Computed values

tetragonal Cs2InAlO4 (space group I-4, #82)
functional: HSE06
calculated band gap: 4.54 eV

cubic ordered AlSb0.75As0.25 (space group P-43m, #215)
functional: DD-r2SCANH with spin-orbit coupling
calculated band gap: 1.40 eV

orthorhombic lithium metaborate (space group Cmc2_1, #36)
functional: HSE06
calculated band gap: 7.04 eV
observed: LiBO2 (P21/c): optical gap 7.56 eV (vacuum-UV transmission cutoff)

monoclinic KNa4(CN2)2(N3) (space group C2/m, #12)
functional: HSE06
calculated band gap: 4.28 eV

La2ScAlO6 (space group P21/c)
functional: DD-RSH-CAM with spin-orbit coupling
calculated band gap: 6.93 eV

MoS2 (space group P63/mmc)
functional: HSE06+D3
calculated band gap: 1.30 eV

tetragonal Zn2SnSiAs4 (space group I-4, #82)
functional: HSE06
calculated band gap: 1.37 eV

orthorhombic CdAl2SiN4 (space group Cmc2_1, #36)
functional: HSE06
calculated band gap: 3.61 eV

monoclinic barium zinc fluoride (space group P2_1/c, #14)
functional: HSE06
calculated band gap: 7.23 eV

rhombohedral Sr3Bi2O6 (space group R3c, #161)
functional: r2SCANh
calculated band gap: 3.77 eV

hexagonal CsAgTe (space group P6_3/mmc, #194)
functional: an optimally tuned hybrid with spin-orbit coupling
calculated band gap: 1.85 eV

hexagonal Fe5O4S (space group P6_3/mmc, #194)
functional: HSE06
calculated band gap: 1.98 eV